Computed values

Formula; Space group; lab value; Method; Remark; Result
ZnBr2; I4_1/acd; a = 11.434, c = 21.8 Å; revTPSS; it relaxed far from the starting structure; "cell length a 13.048 Å; unit-cell parameter c 21.249 Å"
inverse spinel CuFe2O4; Imma; -; RPBE; -; "cell length a 5.821 Å; lattice parameter b 5.832 Å; unit-cell parameter c 9.139 Å"
2H-MoSe2; P63/mmc; a = 3.292, c = 12.936 Å (X-ray diffraction); PBE0; -; "cell length a 3.280 Å; unit-cell parameter c 14.578 Å"
α-ZnMoO4; -; -; r2SCAN+D4; -; "cell length a 6.929 Å; lattice parameter b 8.322 Å; unit-cell parameter c 9.635 Å; interaxial angle alpha 96.57 deg; lattice parameter β 107.04 deg; interaxial angle gamma 101.57 deg"
B19 TiPt; -; a = 4.592, b = 2.761, c = 4.838 Å (powder, on the paper's own axes); MS2; -; "cell length a 4.586 Å; lattice parameter b 2.745 Å; unit-cell parameter c 4.828 Å"
Pt2B; P6_3/mmc; -; r2SCAN+D4; -; "cell length a 2.918 Å; unit-cell parameter c 10.309 Å"
alpha-Mg3Bi2; P-3m1; a = 4.654, c = 7.388 Å (synchrotron powder XRD); rev-vdW-DF2; -; "cell length a 4.679 Å; unit-cell parameter c 7.428 Å"
D023 HfAl3; -; a = 3.99, c = 17.15 Å (X-ray diffraction); SCAN; -; "cell length a 3.961 Å; unit-cell parameter c 17.008 Å"
chalcopyrite AgGaS2; I-42d; a = 5.755 Å; vdW-DF2; -; "cell length a 5.982 Å; unit-cell parameter c 10.780 Å"
CsLu7Se11; Cmce; a = 15.849, b = 13.858, c = 19.509 Å (293 K, diffraction, on the paper's own axes); LDA; -; "cell length a 15.512 Å; lattice parameter b 13.561 Å; unit-cell parameter c 19.118 Å"
B19 TiPd; -; a = 4.55 Å (powder, X-ray diffraction, on the paper's own axes); RPBE; -; "cell length a 4.630 Å; lattice parameter b 2.825 Å; unit-cell parameter c 4.938 Å"
monoclinic TlGaSe2; -; a = 10.772, b = 10.771, c = 15.636 Å (monoclinic layered, literature crystal structure, on the paper's own axes); HSE06+D3; "D3 may have made this false; it relaxed far from the starting structure"; "cell length a 10.814 Å; lattice parameter b 10.723 Å; unit-cell parameter c 15.969 Å; lattice parameter β 103.82 deg"
Ca4Al6WO16; I-43m; a = 9.29 Å (diffraction); PBE+U; -; cell length a 9.455 Å
Li2SO4·H2O; P2_1; a = 5.448, b = 4.834, c = 8.141 Å (single crystal, 90 K, single-crystal X-ray diffraction, on the paper's own axes); PBE; -; "cell length a 5.561 Å; lattice parameter b 4.912 Å; unit-cell parameter c 8.290 Å; lattice parameter β 107.17 deg"
K3CdB5O10; P2_1/c; -; revPBE+D3; -; "cell length a 7.616 Å; lattice parameter b 19.230 Å; unit-cell parameter c 8.429 Å; lattice parameter β 119.79 deg"
PbCuAsS3; Pmn21; a = 7.636, b = 8.081, c = 8.747 Å (diffraction, on the paper's own axes); B3LYP; -; "cell length a 7.754 Å; lattice parameter b 8.538 Å; unit-cell parameter c 9.409 Å"